When rock-salt vanadium(III) nitride in Fm-3m is calculated with BEEF-vdW, the m_spin(V) is 0.57 Bohr magnetons.
When Pb2VO2(SeO3)2Cl in P21 is calculated with MS2, the calculated E_g^dir is 1.67 eV.
We ran LAK on lithium azide (LiN3) in C2/m and found that its lattice parameter a is 5.546 angstrom, its cell parameter along the b axis is 3.302 angstrom, its lattice constant c is 4.843 angstrom and its unit-cell angle β is 104.64 °. When it is measured, a = 5.627, b = 3.319, c = 4.979 Å (on the paper's own axes).
When AlB2-type lutetium diboride is calculated with r²SCAN, the formation energy per atom is -0.75 eV/atom.
When Nb2CAs MAX phase in P63/mmc is calculated with vdW-DF-cx, the lattice parameter a is 3.311 angstrom and the lattice constant c is 11.902 angstrom. When it is measured, a = 3.324 Å (powder, X-ray diffraction).
When half-Heusler ZrCoSb in F-43m is calculated with PBE+D3, the bulk elastic modulus is 148 GPa. In experiments on it, the bulk modulus is 135 GPa.
We ran PBE0 on zinc-blende boron antimonide and found that its calculated band gap is 1.87 eV.
When L10 titanium monoaluminide is calculated with MS2, the lattice parameter a is 2.807 angstrom and the lattice constant c is 4.079 angstrom. In experiments on TiAl (tetragonal P4/mmm), a = 2.826, c = 4.074 Å (phase in multiphase Dy-doped Ti-Al alloy, XRD Rietveld refinement).